Computed values

| Crystal | Symmetry | System | Functional | Remark | Result | experiment |
|---|---|---|---|---|---|---|
| Mg<sub>2</sub>Pt<sub>10</sub>As<sub>3</sub>P | C2, #5 | - | DFT-PBEsol | - | density of states within about 0.4 eV of the Fermi level 0.437 states/eV per atom | - |
| NaLaTl<sub>2</sub>I<sub>6</sub> | R3, #146 | - | DFT-PBEsol | - | bulk modulus 14 GPa | - |
| Lu<sub>2</sub>AuCu | Pmc2<sub>1</sub>, #26 | - | BLYP | - | density of states within about 0.2 eV of the Fermi level 0.772 states/eV per atom | - |
| HfO<sub>2</sub> | Pa-3, #205 | - | MVS | doubtful | hole mass (harmonic mean over directions) 1.310 m_e | - |
| HgCdSeTe | R3m, #160 | same cell size and shape as HgZnSeTe | PET-OMat-S (machine-learned potential) | without LO-TO splitting | top optical phonon 194 cm⁻¹ | - |
| W<sub>3</sub>Mo<sub>4</sub> | Fmm2, #42 | +1.6% strain applied along the [001] axis | MACE-MPA-0 (machine-learned potential) | - | volume 15.9 Å³ per atom | - |
| BiSc3O6 | R-3 | - | hybrid DFT (HSE06) | - | calculated smallest direct gap 4.081 eV; median energy of the optical transitions 8.635 eV | - |
| Sr<sub>2</sub>CuF<sub>6</sub> | Cmce, #64 | - | hybrid DFT (HSE06) | - | largest spin moment on one atom 0.803 μB | - |
| InAlTe2 | I-42d | - | DFT-PBEsol | - | hole mass (harmonic mean over directions) 0.590 m_e | - |
| BaMg<sub>2</sub>Au<sub>3</sub> | P4/mmm, #123 | - | r2SCAN+rVV10 | - | energy of formation -0.56 eV per atom | - |
| Ti<sub>5</sub>MoRh<sub>4</sub> | P4/mmm, #123 | - | LDA (VWN) | - | density of states within about 0.2 eV of the Fermi level 0.927 states/eV per atom | - |
| Nb<sub>4</sub>Cu | Fmmm, #69 | - | MACE-MPA-0 (machine-learned potential) | - | energy of formation 0.02 eV per atom | - |
| Ag4CuAl5 | P4/mmm | - | MACE-MPA-0 (machine-learned potential) | - | shear modulus (Hill average) 17.14 GPa; Young's modulus (Hill average) 48.17 GPa; elastic constant C11 119.9 GPa; elastic constant C12 68.66 GPa; elastic constant C13 72.48 GPa; elastic constant C33 100.4 GPa | - |
| HfSiO<sub>4</sub> | F-43m, #216 | -1.2% strain applied along the [110] axis | DFT-PBEsol | - | volume 23.0 Å³ per atom | unstrained HfSiO4 (I41/amd): volume 10.73 Å³/atom (diffraction) |
| Ca2SbI | P3m1 | - | DFT-PBEsol | - | bulk modulus 28 GPa | - |
| Hf2CSb | P63/mmc | - | optPBE-vdW | - | volume 17.7 Å³ per atom | - |